Calculated properties

crystal	space group	system	observed	functional	remark	result
Bi2Si2O7	C2/m, monoclinic	biaxially strained by -0.5% in the (001) plane	-	HSE06 hybrid DFT	-	unit cell dimension a 7.033 Å; length of lattice vector b 9.301 Å; lattice parameter c 4.743 Å; mass per unit volume 6.375 g/cc; average nearest-neighbor distance 1.749 Å; minimum first-shell coordination distance d_min of Si 1.624 Å
W2NiCoP4	P-3m1, trigonal	-	-	r2SCAN meta-GGA	-	unit cell dimension a 3.310 Å; lattice parameter c 11.15 Å; mass per unit volume 9.557 g/cc; average nearest-neighbor distance 2.318 Å; minimum first-shell coordination distance d_min of Co 2.249 Å; longest center-to-vertex distance in the Co coordination polyhedron 2.249 Å
HgPbSSe	P2/m, monoclinic	-	-	r2SCAN meta-GGA	-	unit cell dimension a 7.165 Å; length of lattice vector b 4.155 Å; lattice parameter c 7.168 Å; mass per unit volume 8.556 g/cc; average nearest-neighbor distance 2.899 Å; conventional-cell β 109.3 deg
GaBN2	P-4m2, tetragonal	-	-	HSE06 hybrid DFT	-	unit cell dimension a 2.815 Å; lattice parameter c 4.209 Å; mass per unit volume 5.402 g/cc; average nearest-neighbor distance 1.703 Å; minimum first-shell coordination distance d_min of N 1.640 Å; longest center-to-vertex distance in the N coordination polyhedron 1.640 Å
In2NiAg	P3m1, trigonal	-	-	r2SCAN meta-GGA	-	unit cell dimension a 3.193 Å; lattice parameter c 8.688 Å; mass per unit volume 8.575 g/cc; average nearest-neighbor distance 2.689 Å; minimum first-shell coordination distance d_min of Ni 2.577 Å; longest center-to-vertex distance in the Ni coordination polyhedron 2.640 Å
Pt5Cr	Pm, monoclinic	+2.4% uniaxial deformation along [010]	-	DFT (PBEsol)	-	unit cell dimension a 2.719 Å; length of lattice vector b 4.664 Å; lattice parameter c 7.156 Å; mass per unit volume 19.15 g/cc; average nearest-neighbor distance 2.661 Å; minimum first-shell coordination distance d_min of Pt 2.616 Å
D019 Ir3Mo	-	+1.5% uniaxial deformation along [1-100]	unstrained Ir3Mo (P63/mmc): a = 5.487, c = 4.385 Å (diffraction)	r2SCAN meta-GGA	-	unit cell dimension a 5.570 Å; lattice parameter c 4.379 Å; mass per unit volume 19.16 g/cc; average nearest-neighbor distance 2.709 Å; minimum first-shell coordination distance d_min of Ir 2.708 Å; longest center-to-vertex distance in the Ir coordination polyhedron 2.787 Å
Nb4Ga2BC	P312	-	-	r2SCAN meta-GGA	-	unit cell dimension a 5.481 Å; lattice parameter c 13.61 Å; mass per unit volume 7.512 g/cc; average nearest-neighbor distance 2.352 Å
C18H10Br2N2O4	P2_1/c, monoclinic	pressure: 2 GPa	-	r²SCAN+D3(BJ)	-	unit cell dimension a 11.71 Å; length of lattice vector b 4.745 Å; lattice parameter c 13.53 Å; mass per unit volume 2.219 g/cc; average nearest-neighbor distance 1.210 Å; ΔV/V0 -9.783 %
ReHf2S3Se3	Cm, monoclinic	-	-	r²SCAN+D3(BJ)	-	unit cell dimension a 12.87 Å; length of lattice vector b 3.423 Å; lattice parameter c 10.23 Å; mass per unit volume 7.436 g/cc; average nearest-neighbor distance 2.513 Å; conventional-cell β 119.7 deg
Ni5MgBaP2	P4/mmm, tetragonal	+1% uniaxial deformation along [110]	-	r2SCAN meta-GGA	-	unit cell dimension a 3.963 Å; lattice parameter c 8.880 Å; mass per unit volume 6.158 g/cc; average nearest-neighbor distance 2.377 Å; minimum first-shell coordination distance d_min of Ba 3.404 Å; longest center-to-vertex distance in the Ba coordination polyhedron 3.459 Å
CoFe6Mn	P4/mmm, tetragonal	-1.5% uniaxial deformation along [001]	-	DFT (PBEsol)	-	unit cell dimension a 3.960 Å; lattice parameter c 5.501 Å; mass per unit volume 8.640 g/cc; average nearest-neighbor distance 2.408 Å; minimum first-shell coordination distance d_min of Co 2.416 Å; longest center-to-vertex distance in the Co coordination polyhedron 2.416 Å
Mg3LaZr2	P4/mmm	-	-	r2SCAN meta-GGA	-	unit cell dimension a 3.251 Å; lattice parameter c 13.93 Å; mass per unit volume 4.448 g/cc; average nearest-neighbor distance 3.161 Å
AlZn2Ti5	I4/mmm, tetragonal	-	-	r2SCAN meta-GGA	-	unit cell dimension a 3.991 Å; lattice parameter c 15.96 Å; mass per unit volume 5.187 g/cc; average nearest-neighbor distance 2.797 Å
CuLi7	Cmmm, orthorhombic	-	-	r2SCAN meta-GGA	doubtful	unit cell dimension a 7.656 Å; length of lattice vector b 12.93 Å; lattice parameter c 2.946 Å
Ti2FeS4	Fd-3m, cubic	-	Ti2FeS4 (heideite, C2/m): density = 3.95 g/cm³	DFT (PBEsol)	-	unit cell dimension a 9.862 Å; mass per unit volume 3.876 g/cc; average nearest-neighbor distance 2.258 Å; minimum first-shell coordination distance d_min of Fe 2.187 Å; longest center-to-vertex distance in the Fe coordination polyhedron 2.188 Å